{"formula": "MoGeSi", "sg": "C2/m, #12", "xc": "r²SCAN", "unit-cell parameter a [angstrom]": 8.633, "unit-cell parameter b [angstrom]": 3.262, "c [angstrom]": 6.527, "volumetric mass density [g cm⁻³]": 7.673, "average nearest-neighbour interatomic distance [angstrom]": 2.623, "angle between the a and c axes of the conventional cell [deg]": 112.1}
{"formula": "CaLaAuNi", "sg": "Amm2, #38", "case": "same cell size and shape as CaLaIrNi", "xc": "optB88-vdW", "DOS near E_F (about ±0.2 eV) [states/eV per atom]": 0.756, "Fermi velocity averaged over the Fermi surface [10⁵ m/s]": 3.541}
{"formula": "InAl2GaP2Sb2", "sg": "Pm", "case": "on the lattice of InAl2GaAs2Sb2", "xc": "HSE06", "computed energy gap [eV]": 0.69}
{"formula": "L10 IrMn", "case": "shear strain of +3.6% between the [110] and [001] directions", "xc": "LDA", "DOS near E_F (about ±0.4 eV) [states/eV per atom]": 1.091, "largest on-site spin moment [μB]": 2.230, "elastic strain energy [meV per atom]": 13.16, "shear stress [GPa]": 9.416}
{"formula": "ZrTiZn", "sg": "I4mm", "xc": "r²SCAN", "mean atomic volume [Å^3/atom]": 18.2}
{"formula": "wurtzite ZnTe", "sg": "P63mc", "case": "-2.4% biaxial strain in the (10-10) plane", "xc": "PET-MAD-S 1.6 (machine-learned potential)", "elastic strain energy [meV per atom]": 9.495, "mean in-plane stress σ_∥ (positive = tensile) [GPa]": -2.291}
{"formula": "MgScNS", "sg": "P4/mmm, #123", "xc": "PBEsol", "Debye temperature from elastic constants [K]": 706.7}
{"formula": "IrZnIn2", "sg": "P63/mmc, #194", "xc": "PET-OMAD-S (machine-learned potential)", "mean atomic volume [Å^3/atom]": 18.2}
{"formula": "CaTaO3", "sg": "Imma, #74", "xc": "HSEsol", "computed energy gap [eV]": 0.00}
{"formula": "Ag2ZnCd", "sg": "I-4m2, #119", "xc": "MACE-MPA-0 (machine-learned potential)", "lowest optical-branch frequency at the BZ center (negative for an imaginary mode) [cm⁻¹]": 68.23}
{"formula": "YAuGe", "sg": "P63mc, #186", "xc": "r²SCAN", "DOS near E_F (about ±0.2 eV) [states/eV per atom]": 0.342}
{"formula": "BaGeF6 (barium fluorogermanate)", "sg": "Fm-3m, #225", "case": "same cell size and shape as BaSnF6", "xc": "r²SCAN", "computed min. direct gap [eV]": 6.859}
{"formula": "B2NP", "sg": "P-4m2, #115", "case": "-1% (001) biaxial strain", "xc": "GFN1-xTB (tight binding)", "elastic strain energy [meV per atom]": 2.723, "mean in-plane stress σ_∥ (positive = tensile) [GPa]": -5.008}
{"formula": "NaTaO3", "sg": "R3c", "observed": "NaTaO3 (Pnma): optical gap 4.0 eV (at room temperature, from the onset of optical absorption)", "xc": "HSEsol", "computed energy gap [eV]": 4.25}
{"formula": "Be4CdS5", "sg": "I-4m2", "xc": "PBEsol0", "computed energy gap [eV]": 4.42}
{"formula": "Ir2CoGa", "sg": "P4/mmm, #123", "xc": "PBEsol", "remark": "not the ground state", "lowest optical-branch frequency at the BZ center (negative for an imaginary mode) [cm⁻¹]": 16.12}